First-principles data

compound & symmetry & case & theory & remark & result & experiment \\
\hline
CdZn6S7 & R3m & shear strain of +3.6% between the [11-20] and [0001] directions & Stillinger-Weber (force field) & without LO-TO splitting & highest zone-center phonon frequency 468 cm-1 & - \\
TaCo5 & Cmmm & - & PBEsol+SOC & - & net magnetic moment 0.8 μB/atom & - \\
HfTiMnIr & P4mm & - & LDA & - & volume 14 Å³/atom & - \\
Mg4Zn2S4TeSe & Cm & shear strain of +1.5% between the [001] and [010] directions & r²SCAN & - & energy relative to the unstrained cell 0.304 meV/atom; shear stress 0.274 GPa & - \\
TiSi2C3 & P3m1 & in the TaSi2C3 lattice & GW (G0W0@HSE06) & - & theoretical band gap 2.0 eV & - \\
In2Ga2STe3 & P3m1 & biaxial ε∥ = +1.5%, (0001) plane & r²SCAN+D3(BJ) & - & energy relative to the unstrained cell 3.611 meV/atom; mean in-plane stress, positive in tension 1.224 GPa & - \\
In4P2AsSb & P-42m & - & GFN1-xTB (tight binding) & without LO-TO splitting & highest zone-center phonon frequency 322 cm-1 & - \\
Ta3Mo & Cmmm & - & HSE06 & doubtful: it includes the strain energy of another functional's geometry & formation energy -0.1 eV/atom & - \\
LiTaOsSi & F-43m & - & MS2 & - & volume 14 Å³/atom & - \\
8H-ZnS & P63mc & biaxial ε∥ = -3.6%, (10-10) plane & HISS & - & volume 19 Å³/atom & unstrained ZnS (8-layer polytype, P63mc): volume = 19.71 Å³/atom (diffraction) \\
GaIn2P3 & Imm2 & - & LDA & - & formation energy -0.3 eV/atom & - \\
A15 V3Sn & Pm-3n & -0.5% biaxial strain in the (001) plane & HSE06 & - & density of states within about 0.2 eV of the Fermi level 0.816 states/eV per atom; energy relative to the unstrained cell 1.002 meV/atom; mean in-plane stress, positive in tension -2.010 GPa & - \\
Ba2LaRuO6 & R-3 & ε_[11-20] = +2%, uniaxial & HISS & not the ground state & largest spin moment on one atom 1.976 μB; energy relative to the unstrained cell 2.243 meV/atom; uniaxial stress, positive in tension 2.637 GPa & unstrained Ba2LaRuO6 (P-1): ordered moment = 1.96 μB (powder, for Ru, neutron diffraction) \\
Mg2Zn3SSe4 & R3m & +1.6% (10-10) biaxial strain, out-of-plane dimension fixed & HSE06 & - & lowest optical phonon at the zone centre (negative if imaginary) 38.34 cm⁻¹ & - \\
delafossite ScCuO2 & R-3m & - & vdW-DF3-opt1 & - & theoretical band gap 2.2 eV & optical gap = 3.88 eV (3-layer polytype, powder, UV-vis absorption spectra) \\
Hg4SSe2Te & Cmmm & on the lattice of Eu4SSe2Te & r²SCAN & - & lowest optical phonon at the zone centre (negative if imaginary) -149.9 cm⁻¹ & - \\